DFT results

LiHgAsO4 (space group Cmcm, No. 63), (010)-oriented surface by r2SCAN → E_surf 0.29 J/m^2
Hf3Ni4Ge4 (space group Immm, No. 71) by r2SCAN → volume per atom 14.6 Å³ per atom
Rb2HgF4 (space group I4/mmm, No. 139), (001)-oriented surface by r2SCAN → E_surf 0.22 J/m^2
YScAl (space group Cmcm), (010) surface by r2SCAN → E_surf 1.19 J/m^2
O3-NaScO2 (space group R-3m) by HSE06 → volume per atom 11.7 Å³ per atom [measured: volume 11.77 Å³/atom (diffraction)]
CaVO2 (space group R-3m), bands: r2scan, kelvin: 600 by r²SCAN+DMFT on the frontier bands at 600 K, paramagnetic → theoretical electronic gap of the paramagnetic phase from dynamical mean-field theory applied to the frontier bands 3.8 eV, long-time local moment m_z (frontier-band DMFT, PM phase) 3 μB
Ra4ZrRu3O12 (space group R-3m, No. 166) by r2SCAN → K_0 127 GPa
Ca3CePt4 (space group I4/mmm, No. 139) by r2SCAN → rigidity modulus 30 GPa, Young's modulus E 80 GPa
La2C (space group R-3m, No. 166) by optB86b-vdW → volume per atom 26.9 Å³ per atom
SrPd4Si4 (space group I4/m, No. 87), (001)-oriented surface by r2SCAN (remark: on (001), next to Pd) → r2SCAN H2(g) dissociative chemisorption barrier 0.84 eV, r2SCAN H2* dissociation barrier 0.95 eV, transition-state energy E_TS for dissociative adsorption of H2 (r²SCAN) 0.84 eV
GdFe3Al9 (space group C2/m, No. 12) by r2SCAN → D_calc 4.79 g/cm³, decomposition energy (negative if stable) -5 meV atom⁻¹, E_coh 4.21 eV per atom, DOS at the Fermi level 0.32 per eV per atom
DyCoB (space group P4/nmm, No. 129) by r²SCAN+rVV10 → K_0 97 GPa